Calculated properties

Task: estimate the optB88-vdW result for a neutral vacant carbon site (Va_{C}) (site 1 of 2) in C3 Hf6 N4 Zr1 (space group C2/m, monoclinic) (42 atoms/cell).
Answer: N(E) within ~0.4 eV of E_F 0.231 states/eV per atom

Q: What does PBEsol give for a neutral vacant gold site (Va_{Au}) (next to 1 Au, 4 Ca, 3 In and 3 Pd) in Au3 Ca2 In2 Pd1 (space group P3m1, trigonal) (32 atoms/cell)?
A: The N(E) within ~0.4 eV of E_F is 0.447 states/eV per atom.

Q: What does PBEsol+D3 give for Al1 C2 K1 O6 (space group R-3, rhombohedral) (remark: doubtful: it includes the strain energy of another functional's geometry)?
A: The enthalpy of formation is -2.06 eV per atom.

Task: estimate the AM05 result for Fe1 Mn1 Ni3 Pd2 Pt1 (space group Pm, monoclinic).
Answer: N(E) within ~0.4 eV of E_F 1.085 states/eV per atom, DOS spin polarization near E_F -43.22 % and maximum local spin moment 3.458 μB

Q: What does PBEsol+D3(BJ) give for the Cl6 Li1 Rb1 Sn1(11-20) surface (space group P312, trigonal) (9.7 Å thick film)?
A: The IP is 6.10 eV.

Q: What does PET-MAD-S 1.6 (machine-learned potential) give for Co6 Ge6 Sc1 (space group P6/mmm, hexagonal)?
A: The average volume per atom is 12.8 A^3/atom.

Q: What does HSE12s give for Nb3Rh (space group Pm-3n)?
A: The average volume per atom is 16.6 A^3/atom.
In experiments on it, the volume is 16.73 Å³/atom (diffraction).

Task: estimate the HSE06 result for Au2CuSn3 (space group P312).
Answer: N(E) within ~0.4 eV of E_F 0.322 states/eV per atom

Task: estimate the PBEsol result for rhombohedral KO3I (space group R3m, rhombohedral).
Answer: enthalpy of formation -1.10 eV per atom
As measured, KO3I (P1) has a formation enthalpy of -121.7 kcal/mol, or -1.0555 eV/atom.

Task: estimate the MS-PBEl result for the Al3 Hf3 Ir2 Rh1(10-10) surface (space group P-62m, hexagonal) (18.6 Å thick film).
Answer: N(E) within ~0.2 eV of E_F 0.607 states/eV per atom

Q: What does mBEEF give for HfIrSn (space group F-43m) (remark: doubtful: it includes the strain energy of another functional's geometry)?
A: The enthalpy of formation is -0.82 eV per atom.

Task: estimate the PET-OMat-S (machine-learned potential) result for a neutral vacant carbon site (Va_{C}) (next to 1 Mo, 3 Ta and 2 V) in C4 Mo1 Ta4 V1 (space group P-1, triclinic) (supercell size: 30 atoms, reference: pure elements).
Answer: ΔE_f 1.19 eV